Ga₅Y₃O₁₂ [Ia-3d], structure relaxed at the r²SCAN level
functional: PBEsol with its own U and V
theoretical band gap: 3.54 eV
experiment: optical gap = 5.5 eV (295 K, absorption onset)

inverse spinel Ga₂CoO₄ [Imma]
functional: GGA-PBEsol
theoretical band gap: 0.00 eV
experiment: Ga2CoO4 (spinel, Fd-3m): band gap = 3.55 eV

NbCsB₂O₆ [Pmn2₁]
functional: HSE
theoretical band gap: 5.13 eV

Al₄BaSe₇ [Pc], based on the r²SCAN-rVV10 crystal structure
functional: LC-ωPBE
theoretical band gap: 8.08 eV